DFT results

- Mg2AgZn in Fm-3m: PET-OMAD-S (machine-learned potential) volume per atom 17.4 A^3/atom
- BAs in P63/mmc: WC volume per atom 12.3 A^3/atom [experiment: BAs (F-43m): volume = 13.63 Å³/atom (diffraction)]
- IrCo3 in P-6m2, -1% biaxial strain in the (0001) plane: DFT-PBEsol volume per atom 11.4 A^3/atom
- BaSrScTaO6 in P42/mmc: DFT-PBEsol volume per atom 13.4 A^3/atom
- NaCl-type LuS: DFT-r2SCAN volume per atom 19.2 A^3/atom [experiment: volume = 18.82 Å³/atom (diffraction)]
- NbSiC2 in P3m1: DFT-PBE volume per atom 12.3 A^3/atom
- KTi2CP in P4mm: DFT-PBEsol volume per atom 21.5 A^3/atom
- ordered ZnS0.5Se0.5 in P63mc: Stillinger-Weber (force field) volume per atom 21.4 A^3/atom
- Mg3CdS4 in Pm-3m: DFT-PBE volume per atom 18.7 A^3/atom
- body-centered cubic Ta, at 2 GPa: DFT-PBEsol volume per atom 17.5 A^3/atom [experiment: Ta (Im-3m) at ambient pressure: volume = 18.06 Å³/atom (diffraction)]
- SrCaNb2O6 in P4/mmm: DFT-PBE volume per atom 13.2 A^3/atom
- Rb3Au3Sb2 in R-3m, -0.75% uniaxial strain along [0001]: PBEsol+D3(BJ) volume per atom 28.7 A^3/atom [experiment: unstrained Rb3Au3Sb2 (R-3m): volume = 32.49 Å³/atom (diffraction)]
- NiAuMg2 in P4/mmm, +1% biaxial strain in the (110) plane: PET-OMAD-S (machine-learned potential) (remark: doubtful: it relaxed to a cell whose proportions differ from the given one's by over 8%) volume per atom 15.5 A^3/atom
- Cu2CoSnS4 in Fmm2, -1% biaxial strain in the (001) plane: PET-OMat-S+D3(BJ) (machine-learned potential) volume per atom 18.9 A^3/atom [experiment: unstrained Cu2CoSnS4 (I-42m): volume = 19.63 Å³/atom (diffraction)]
- Zr3TiPt4Si4 in Pm, +1% biaxial strain in the (001) plane: PET-MAD-S 1.6 (machine-learned potential) volume per atom 16.2 A^3/atom
- CoNiSb6 in C2/m, -1% biaxial strain in the (001) plane: DFT-PBE volume per atom 23.9 A^3/atom
- SrHfO3 in Imma, -1% uniaxial strain along [100]: PET-MAD-S 1.6 (machine-learned potential) volume per atom 13.6 A^3/atom
- K2PdBr4 in I4/mmm: MACE-MPA-0 (machine-learned potential) volume per atom 33.1 A^3/atom [experiment: K2PdBr4 (P4/mmm): volume = 33.79 Å³/atom (diffraction)]
- ordered Ga0.5Al0.5N in P3m1, -2% biaxial strain in the (0001) plane: DFT-PBEsol volume per atom 10.6 A^3/atom
- ZrTa3Si4 in Pm: DFT-PBEsol volume per atom 15.5 A^3/atom
- TiSnSi2O8 in P-4m2: DFT-PBEsol volume per atom 21.6 A^3/atom
- TlPbCl2Br in Pmma: DFT (LDA) volume per atom 33.0 A^3/atom
- BaSrTi2O6 in Cm, -1.5% biaxial strain in the (001) plane: MACE-MPA-0 (machine-learned potential) volume per atom 12.8 A^3/atom
- Fe2RuPd2Ni3 in Pmm2: DFT-PBE volume per atom 12.8 A^3/atom
- Si5C3Ge2 in I-4m2: SevenNet-0 (machine-learned potential) (remark: doubtful: it relaxed to a cell whose proportions differ from the given one's by over 8%) volume per atom 14.0 A^3/atom
- ordered Ge0.75Si0.25 in R3m: DFT-PBEsol volume per atom 22.5 A^3/atom
- Nb5N6 in P63/mcm, -3% biaxial strain in the (0001) plane: DFT-PBEsol volume per atom 10.4 A^3/atom [experiment: unstrained Nb5N6 (P63/mcm): volume = 11.02 Å³/atom (diffraction)]
- PbFCl-type NdOCl, +1% uniaxial strain along [100]: DFT-PBEsol volume per atom 17.6 A^3/atom [experiment: unstrained NdOCl (P4/nmm): volume = 18.25 Å³/atom (diffraction)]
- Ca2Cr2O5 in Pbam: PET-OMat-S (machine-learned potential) (remark: not the ground state) volume per atom 12.3 A^3/atom
- Ag in Fm-3m: EAM (force field) volume per atom 17.1 A^3/atom [experiment: volume = 16.87 Å³/atom (diffraction)]
- WC-type WN, +3.6% uniaxial strain along [1-100]: DFT-PBE volume per atom 10.6 A^3/atom [experiment: unstrained WN (P-6m2): volume = 10.23 Å³/atom (diffraction)]
- CdZnIn4O8 in F-43m: SevenNet-0 (machine-learned potential) volume per atom 13.9 A^3/atom